compound  symmetry  measured  functional  result
Hf3 O8 Sn1  #25  -  GGA-PBEsol  calculated minimum vertical band gap 2.859 eV
CO₂ (carbon dioxide)  #181  CO2 (Pa-3): volume 14.82 Å³/atom (150 K, diffraction)  GGA-PBE  average volume per atom 8 Å³ per atom